Hf₄N₂Zn (Cmcm, No. 63); r²SCAN+rVV10; formation enthalpy: -1.29 eV atom⁻¹
La2Zn3Ga5 (P-4m2), (112) surface; r²SCAN; work function Φ: 3.99 eV
O₇Sm₃Ta (C222₁, No. 20); r²SCAN; formation enthalpy: -3.65 eV atom⁻¹
Sc3SnB (Pm-3m), (210) surface; GGA-PBEsol; surface energy σ: 1.82 J m-2
γ-Ba₄O₉Ta₂ (P6₃/m, No. 176), Be in an interstitial position; r²SCAN (remark: with the framework broken); single-atom beryllium binding energy in the host: -1.90 eV
CuHo₂O₁₂Si₄ (P1̄, No. 2); r²SCAN; ρ: 5.03 g cm⁻³; E_compound − E_competing phases: 8 meV atom⁻¹
Al₂Ga₂La (I4/mmm, No. 139), no spin; r²SCAN; formation enthalpy: -0.55 eV atom⁻¹
Zn3Al2Te6 (R3); r²SCAN+rVV10; ρ: 5.14 g cm⁻³; E_compound − E_competing phases: 18 meV atom⁻¹; cohesive energy: 3.01 eV atom⁻¹
AlB₃Fe₁₀ (Fm3̄m, No. 225); r²SCAN; modulus of rigidity: 83 GPa; Young's modulus: 216 GPa
Bi₄O₁₁Ta₂ (P1̄, No. 2); r²SCAN; elongation of the crystal's equilibrium form: 1.04; flatness of the equilibrium crystal shape: 1.2; percentage of total facet area from the dominant form in the equilibrium morphology: 26 %; ⟨γ⟩_Wulff: 0.57 J m-2; formation energy of a 5-nanometer particle: -2.029 eV atom⁻¹; Wulff shape sphericity Ψ: 0.90
Y6Ni2Cu (P-62m); r²SCAN+rVV10; volume per atom: 23.9 Å³/atom
double perovskite BiNdO₆Sr₂; r²SCAN+rVV10; volume per atom: 15.4 Å³/atom; vs lab value: volume 15.40 Å³/atom (diffraction)
Cd3BeS4 (I-42m); r²SCAN+rVV10; ρ: 4.52 g cm⁻³; E_compound − E_competing phases: 27 meV atom⁻¹; cohesive energy: 3.39 eV atom⁻¹
Al₃Cu₂ (P3̄m1, No. 164); r²SCAN; volume per atom: 14.5 Å³/atom
scheelite-type sodium pertechnetate, neutral O monovacancy, O-rich; r²SCAN; energy of formation: 3.78 eV
Au₃BaSi₂ (C2/m, No. 12); r²SCAN; formation enthalpy: -0.49 eV atom⁻¹
N₂SnTi₃(0001) surface (P6₃/mmc, No. 194); r²SCAN; surface energy σ: 1.46 J m-2
Ag₂S₂SeSi(011) surface (Imm2, No. 44); r²SCAN+rVV10 (remark: perhaps lowered by a distortion); surface energy σ: 0.49 J m-2
cubic Laves phase Ir₂Sr(111) surface; r²SCAN; work function Φ: 2.41 eV
Al₃CoZr₂ (R3̄m, No. 166); r²SCAN; ρ: 5.34 g cm⁻³; E_compound − E_competing phases: 16 meV atom⁻¹; cohesive energy: 5.03 eV atom⁻¹; total density of states (TDOS) at EF: 0.54 per eV per atom
Nb3AlC2 (P63/mmc); r²SCAN+rVV10; B0: 217 GPa
SrZnSe2 (P-4m2); r²SCAN+rVV10; volume per atom: 30.6 Å³/atom
Mg3NiO4 (Pm-3m), (110) surface, on: cation; r²SCAN+U; Ead of CO on a metal(loid) cation: -0.62 eV
Cu₂In₂S₅Zn(010) surface (Cm, No. 8); the study of adsorption in HSE06+D4 (starting from r²SCAN's structures); energy change on sulfur adsorption using the HSE06 hybrid functional with Grimme's D4 dispersion: 0.28 eV
Ca₂O₈Zr₃ (C2/m, No. 12), O self-interstitial; r²SCAN; single-atom oxygen binding energy in the host: -0.69 eV; relaxation volume Ω_rel of an interstitial oxygen atom: 3.6 Å³; difference in total cell magnetic moment (with minus without one interstitial O atom): 0.00 μ_B
C₂Hf₃Zr (R3̄m, No. 166); r²SCAN+rVV10; B0: 142 GPa
BrCl₂K₃(101̄1) surface (P3̄m1, No. 164); r²SCAN; surface energy σ: 0.23 J m-2
In₂Tm₁₃(112̄) surface (P1̄, No. 2); r²SCAN; surface energy σ: 1.08 J m-2
Li₅S₄Y (P2/m, No. 10); HSE06; calculated band-gap energy: 3.48 eV
Be2SnGeP4 (I-4); HSE06 with spin-orbit coupling where it matters, at 300 K; hole density-of-states effective mass (HSE06): 0.46 m₀
BiCeIn₂(212) surface (P4/mmm, No. 123); r²SCAN; work function Φ: 3.49 eV
Cl₃GdI₃Na₃ (R3, No. 146); r²SCAN+rVV10; formation enthalpy: -1.89 eV atom⁻¹